| Formula | Space group | Case | Method | Remark | Result | experiment |
|---|---|---|---|---|---|---|
| beta-tungsten carbide | - | - | r²SCAN | - | DOS near EF (about ±0.2 eV) 0.515 states/eV per atom; Hill shear modulus 177.1 GPa; E_Hill 460.3 GPa; elastic modulus C11 761.9 GPa; elastic modulus C12 193.3 GPa; elastic modulus C44 127.7 GPa | WC (P-6m2): shear modulus 265 GPa; WC (hexagonal, P-6m2): Young's modulus 708.04 GPa (293 K) |
| LaMnCo | Imma | -1.5% equibiaxial strain in (001) | LDA (VWN) | - | DOS near EF (about ±0.2 eV) 0.933 states/eV per atom; spin polarisation near the Fermi level -9.95 %; largest single-site spin moment (m_max) 2.601 Bohr magnetons | - |
| Sn₄ZnSe₅ | I4/mmm | pressurized to 3 GPa | GGA-PBE | doubtful | DOS near EF (about ±0.2 eV) 0.107 states/eV per atom | - |
| InTiAs₂ | P3m1 | - | RPBE | - | DOS near EF (about ±0.2 eV) 0.703 states/eV per atom; mean magnitude of the group velocity on the Fermi surface 1.506 10⁵ m/s; spin polarisation near the Fermi level 78.96 %; largest single-site spin moment (m_max) 0.684 Bohr magnetons | - |
| TaMoS₃Te | P3m1 | - | PBE+D3(BJ) | - | DOS near EF (about ±0.2 eV) 0.521 states/eV per atom; direction-averaged Drude plasma frequency 2.180 eV; unscreened plasma energy in the basal plane 2.668 eV; ωp ∥ c 0.139 eV; orientationally averaged ρλ figure of merit 33.31 10⁻¹⁶ Ω m²; resistivity–mean free path product in the basal plane 22.24 10⁻¹⁶ Ω m² | - |
| ScLuTi₂O₆ | P-3m1 | - | GGA-PBE | - | DOS near EF (about ±0.2 eV) 0.499 states/eV per atom; spin polarisation near the Fermi level 47.34 %; largest single-site spin moment (m_max) 0.250 Bohr magnetons | - |
| AgNiZn | P-62m | - | r²SCAN | - | DOS near EF (about ±0.2 eV) 0.408 states/eV per atom | - |
| cubic perovskite SRO | - | - | GGA-PBEsol | - | DOS near EF (about ±0.2 eV) 0.593 states/eV per atom; spin polarisation near the Fermi level 8.35 %; largest single-site spin moment (m_max) 0.982 Bohr magnetons | SrRuO3 (Pnma): ordered moment 1.4 μB (for Ru, at a low temperature, by neutron diffraction, on a powder) |
| VW₂S₃Se₃ | - | two-dimensional crystal, in the NbW₂S₃Se₃ lattice | GGA-PBEsol | - | DOS near EF (about ±0.2 eV) 0.388 states/eV per atom | - |
| BeZn₂Se₃ | Immm | - | GGA-PBEsol | doubtful | DOS near EF (about ±0.2 eV) 0.218 states/eV per atom | - |
| PtCo₅Pd₂ | P3m1 | - | DFT-LDA | - | DOS near EF (about ±0.2 eV) 0.942 states/eV per atom; spin polarisation near the Fermi level -42.53 %; largest single-site spin moment (m_max) 1.763 Bohr magnetons | - |
| ordered Sn₀.₅Ge₀.₅P | I-42d | - | GGA-PBEsol | - | DOS near EF (about ±0.2 eV) 0.321 states/eV per atom | - |
| MoPtSe₄ | P-6m2 | - | SCAN | - | DOS near EF (about ±0.2 eV) 0.514 states/eV per atom | - |
| TaHf₂N₃ | Cm | - | revTPSS | - | DOS near EF (about ±0.2 eV) 0.497 states/eV per atom | - |
| CoNiSi | F-43m | - | WC | - | DOS near EF (about ±0.2 eV) 1.548 states/eV per atom; mean magnitude of the group velocity on the Fermi surface 1.970 10⁵ m/s; spin polarisation near the Fermi level -63.26 %; largest single-site spin moment (m_max) 1.144 Bohr magnetons | - |
| Al2CuSn | P4mm | - | GGA-PBEsol | - | DOS near EF (about ±0.2 eV) 0.327 states/eV per atom | - |